Computed values

ordered Al<sub>2</sub>Se<sub>1.5</sub>S<sub>1.5</sub> [Cm], under uniaxial strain of -1% in the [001] direction
functional: PET-OMAD-S+D3(BJ) (machine-learned potential)
volume: 19.8 Å³/atom

ScVO<sub>4</sub> [Cmcm]
functional: DFT-r2SCAN
volume: 13.1 Å³/atom
experiment: ScVO4 (I41/amd): volume = 11.79 Å³/atom (296 K, diffraction)

Sc2InN3 [Immm], +3% uniaxial strain along [100]
functional: DFT-r2SCAN
volume: 12.1 Å³/atom

cristobalite-like GeSe2 [I-42d]
functional: DFT-PBEsol
volume: 26.6 Å³/atom

TaNb<sub>2</sub>N<sub>3</sub> [P6<sub>3</sub>/mmc]
functional: DFT-PBEsol
volume: 10.4 Å³/atom

Mg2Cd2HgTe5 [R3m], at 4.5 GPa
functional: DFT-HSE06
volume: 31.6 Å³/atom

AgIBr<sub>6</sub> [Fm-3m]
functional: DFT-r2SCAN
volume: 40.0 Å³/atom

CaMgGa2Al [F222]
functional: DFT-r2SCAN
volume: 20.8 Å³/atom

Sc3In3GaN7 [R3m], +1% biaxial strain in the (0001) plane
functional: DFT-PBEsol
volume: 11.7 Å³/atom

Cs<sub>2</sub>AuAs [Cmcm]
functional: PET-MAD-S 1.6 (machine-learned potential)
volume: 37.2 Å³/atom

InS [Pnnm]
functional: r²SCAN+rVV10
volume: 23.6 Å³/atom
experiment: volume = 23.29 Å³/atom (diffraction)

LaNbS<sub>4</sub> [C2/c]
functional: DFT-r2SCAN
volume: 23.6 Å³/atom